Simulation summary

MgCrSi4O10 (space group P4/ncc, #130) | vdW-DF-cx (remark: doubtful: it includes the strain energy of another functional's geometry) | formation energy from the elements: -2.58 eV atom⁻¹
Ta3Nb2W3 (space group Immm, #71) | optB86b-vdW (remark: doubtful: it includes the strain energy of another functional's geometry) | formation energy from the elements: -0.08 eV atom⁻¹
AcCd2BiO6 (space group R3, #146), R3 atomic arrangement with 40% mixed pairs | PBEsol | formation energy from the elements: -1.62 eV atom⁻¹
TiPt2S2Se4 (space group P3m1, #156) | vdW-DF2 | formation energy from the elements: -0.66 eV atom⁻¹
Na2CdSiSe4 (space group I-42m, #121) | HSE06 | formation energy from the elements: -0.86 eV atom⁻¹
SnGeSi (space group P-3m1) | HSE06 | formation energy from the elements: 0.17 eV atom⁻¹
Hf3Ta5N8 (space group Amm2) | MACE-MPA-0 (machine-learned potential) | formation energy from the elements: -1.34 eV atom⁻¹
MgPb3Sn2Te6 (space group P3m1, #156) | r2SCAN | formation energy from the elements: -0.50 eV atom⁻¹
Fe7Pt2Ni5 (space group P4/mmm, #123) | PET-OMat-S (machine-learned potential) | formation energy from the elements: -0.08 eV atom⁻¹
NaIn2Br3 (space group C2/c), C2 order with 56% unlike pairs | LDA (remark: doubtful: it includes the strain energy of another functional's geometry) | formation energy from the elements: -1.06 eV atom⁻¹
ScB6As7 (space group R3, #146) | PBEsol | formation energy from the elements: 0.07 eV atom⁻¹
NbRh3 (space group P63/mmc, #194) | BEEF-vdW | formation energy from the elements: -0.52 eV atom⁻¹
Ni2Cu (space group P2/m) | TM (remark: doubtful: it includes the strain energy of another functional's geometry) | formation energy from the elements: 0.04 eV atom⁻¹
Al6NPAs4 (space group Pm, #6) | MS2 (remark: doubtful: it includes the strain energy of another functional's geometry) | formation energy from the elements: -0.63 eV atom⁻¹
NbMoPtNi (space group Pmmm) | WC (remark: doubtful: it includes the strain energy of another functional's geometry) | formation energy from the elements: -0.32 eV atom⁻¹
tricalcium aluminate (space group I4/mmm, #139) | r2SCAN | formation energy from the elements: -3.25 eV atom⁻¹; vs observed: Ca3Al2O6 (Pa-3): formation enthalpy = -3.38 eV/atom (298 K, thermochemical tables)
CdTlSbS (space group R3m, #160) | HSE06 (remark: doubtful: it includes the strain energy of another functional's geometry) | formation energy from the elements: -0.21 eV atom⁻¹
Au2N2C2SO (space group Pm, #6) | r2SCAN+D3(BJ) | formation energy from the elements: 0.09 eV atom⁻¹
ZrCuAl (space group Imma, #74) | r2SCAN | formation energy from the elements: -0.46 eV atom⁻¹
V3WTi2C6 (space group C2/m, #12) | SevenNet-0 (machine-learned potential) | formation energy from the elements: -0.59 eV atom⁻¹
Mo4CuGeC2 (space group P-6m2, #187) | MS-B86bl | formation energy from the elements: 0.05 eV atom⁻¹
MgMnAu2 (space group Fm-3m, #225) | TM | formation energy from the elements: -0.26 eV atom⁻¹
Pb2ZnF6 (space group I4/mmm, #139) | HSE06 | formation energy from the elements: -2.41 eV atom⁻¹
YAuPb (space group P63/mmc) | rev-vdW-DF2 (remark: doubtful: it relaxed to a cell whose proportions differ from the given one's by over 8%) | formation energy from the elements: -0.55 eV atom⁻¹